Calculated properties

* CoAgGaSe<sub>2</sub>S (P1, no. 1): HSE06 (remark: not the ground state) V/N 23.1 Å3/atom
* magnesium mercury beryllium sulfide MgHgBeS<sub>3</sub> (Imm2, no. 44): PET-OMAD-S (machine-learned potential) V/N 20.2 Å3/atom
* In<sub>6</sub>ZnGeN<sub>8</sub> (P-42m, no. 111): r2SCAN V/N 14.5 Å3/atom
* BiSbIn<sub>2</sub>O<sub>6</sub> (Pmn2<sub>1</sub>, no. 31): PBEsol V/N 13.5 Å3/atom
* nickel germanide NiGe (Pmmn, no. 59): HSE06 V/N 12.9 Å3/atom; vs measured: NiGe (Pnma): volume 13.40 Å³/atom (diffraction)
* V<sub>4</sub>SnC<sub>2</sub>Se (P-6m2, no. 187): PBEsol V/N 12.5 Å3/atom
* aluminum indium phosphide Al<sub>2</sub>InP<sub>3</sub> (P6<sub>3</sub>22, no. 182): PET-OMat-S (machine-learned potential) V/N 18.1 Å3/atom
* nickel nitride Ni<sub>4</sub>N (Pm-3m, no. 221), -2.4% biaxial strain in the (001) plane: LDA V/N 9.4 Å3/atom